Simulation summary

Crystal; Symmetry; Case; Method; Remark; Highest phonon wavenumber at q = 0 (without LO–TO splitting) [cm-1]; experimental value
WNi3; P63/mmc, #194; -; SevenNet-l3i5 (machine-learned potential); without LO-TO splitting; 246; -
γ-magnesium orthogermanate; -; +3% uniaxial strain along [001]; vdW-DF2; without LO-TO splitting; 667; unstrained Mg2GeO4 (Fd-3m): highest zone-centre phonon = 777 cm⁻¹ (powder, Raman)
ScNi4Zn; F-43m, #216; -; SevenNet-0 (machine-learned potential); without LO-TO splitting; 337; -
VTiCN; R3m, #160; -; HSE06; without LO-TO splitting; 738; -